DFT results

In experiments on CdS (F-43m), the volume is 24.81 Å³/atom (diffraction). Calculations on cadmium sulphide in C2/m, #12 with r2SCAN+rVV10 yield a volume of 27.9 Å³/atom. With DFT-r2SCAN, we obtain for CaCe$_4$N$_6$ in C2/m, #12 a formation energy of -1.44 eV/atom. With r2SCAN+U, we obtain for NaCrV$_4$O$_{12}$ in C2/c, #15 an overpotential of oxygen evolution of 0.59 V, a free energy of the step from OH to O of 1.17 eV and a free energy of adsorbed OH of 1.17 eV. With DFT-r2SCAN, we obtain for a (011) slab of Sr$_3$Be$_2$ZnSi$_3$ in Cmcm, #63 a work function of 3.28 eV. Calculations on the (01-12) surface of W3Mo3Te8 in R-3 with DFT-r2SCAN yield an adsorption energy of whole H2 in r2SCAN of -0.53 eV. With r2SCAN+U+rVV10, we obtain for a (100) slab of Fe$_2$Cr$_3$O$_{12}$ in Pbcn, #60 a surface energy of 0.45 J/m2. With DFT-r2SCAN, we obtain for Cu$_6$Al$_{19}$S$_{32}$ in P$\bar{4}$2m, #111 a density of 2.79 g/cm³, an energy above competing phases of 21 meV/atom, a cohesive energy of 4.37 eV/atom and a states at Fermi level of 0.26 per eV per atom. When Si (diamond, Fd-3m) is measured, the smallest direct gap is 3.4 eV (approximate). With DFT-HSE06, we obtain for 4H-Si in P63/mmc a calculated least direct gap of 1.94 eV. Calculations on TaRuTe$_2$ in P2/c, #13 with DFT-r2SCAN yield a volume of 25.5 Å³/atom. Calculations on Cs$_3$Rb$_3$Sr$_4$Nb$_2$O$_{12}$ in C2/m, #12 with r2SCAN+rVV10 yield a volume of 17.8 Å³/atom. With DFT-r2SCAN, we obtain for GaAlSiO$_5$ in Pnma, #62 a magnetic moment of 0.00 μB/atom. With DFT-r2SCAN, we obtain for a (001) slab of Cs$_2$GaAlSe$_4$ in C2/c, #15 an ionization potential of 4.81 eV. With DFT-HSE06, we obtain for Mg4SnGe11Se24 in P312 a calculated band gap with spin-orbit coupling of 0.71 eV. With r2SCAN+rVV10, we obtain for Li$_3$RuIr$_6$ in P$\bar{6}$m2, #187 a density of 15.49 g/cm³, an energy above competing phases of 171 meV/atom, a cohesive energy of 5.71 eV/atom and a states at Fermi level of 0.99 per eV per atom. Calculations on a (001) slab of Sr$_2$La$_4$Ni$_7$Ru$_5$ in C2/m, #12 (spin-unpolarized) with DFT-r2SCAN yield a work function of 2.22 eV. With DFT-r2SCAN, we obtain for a (11$\bar{2}$6) slab of CuNbO$_3$ in R3c, #161 (remark: may be polar) a surface energy of 0.95 J/m2.